Computed values

When Ge1 P2 Se6 Sr1 (space group P2₁) is calculated with r2SCAN+rVV10, the net spin moment is 0.0 μB per atom.
We ran DFT (PBEsol) on Ca1 N4 Nb2 Sc1 (space group P-3m1) and found that its resistivity ρ at 300 K is 51 uOhm cm.
When Na2ZnGeSe4 (space group I-42m) is calculated with PET-OMAD, quasi-harmonic to first order (on a structure that the potential relaxed and DFT didn't), the direction-averaged linear CTE at room temperature (MLIP) is 29.0 ppm/K, the MLIP-predicted mode-averaged Gruneisen parameter at room temperature is 1.39, the linear thermal expansion coefficient along the a axis at room temperature from a machine-learning potential is 31.9 ppm/K, the b-axis CTE at room temperature (ML potential) is 31.9 ppm/K and the thermal expansion coefficient along the c axis at room temperature from a machine-learned potential is 23.1 ppm/K.
When ZrSiSe (space group P4/nmm) is calculated with r2SCAN meta-GGA, the spectral bandwidth of optical hyperbolicity is 0.00 eV, the C* is 3, the CIE L* is 71, the CIE a* is -3, the b* component in CIE L*a*b* color space is 1 and the minimum principal-axis plasma energy ħω_p,min is 1.17 eV.
When Ba3 O1 Si1 (space group Pnma) is calculated with HSE06 hybrid DFT, the theoretical bandgap energy is 0.7 eV. When it is measured, the band gap is 0.62 eV (orthorhombic inverse perovskite, ceramic, 300 K, diffuse reflectance).
We ran DD-r2SCANH with spin-orbit coupling on Cs2NaBP2 (space group C2/m) and found that its excess of the smallest direct bandgap over the fundamental bandgap at the DD-r2SCANH level is 0.21 eV.
We ran r2SCAN+rVV10 on Ba1 Bi2 Mg2 (space group P-3m1) and found that its m*_DOS,e is 1.27 m_e, its electron effective mass in the lightest direction is 0.24 m_e, its maximum directional electron effective mass is 1.67 m_e, its energy separation to the next conduction band at the CBM is 1.90 eV, its DOS effective mass m_d* for holes is 0.80 m_e and its lowest hole effective mass in any crystal direction is 0.35 m_e.
When F6 I1 K1 (space group R-3m) is calculated with vdW-DF3-opt2, the cell volume per atom is 16 Å^3/atom.
When K2ZrF6 (space group P-62m) is calculated with r2SCAN+rVV10, the cell volume per atom is 14 Å^3/atom. Experiment gives K2ZrF6 (Cmcm) a volume of 14.46 Å³/atom (diffraction).
When Na2 Pd1 (space group I4/mcm) is calculated with r2SCAN meta-GGA, the cell volume per atom is 23 Å^3/atom.
We ran HSE06 hybrid DFT on Ag1 Bi1 Te2 (space group R-3m) and found that its net spin moment is 0.0 μB per atom.
We ran r2SCAN+U on As1 F6 Fe1 (space group R3) and found that its largest local moment is 4.03 μB, its saturation magnetization is 0.00 T and its magnetic energy difference ΔE = E_other − E_FM (lowest-energy other order) is -15.2 meV per magnetic atom.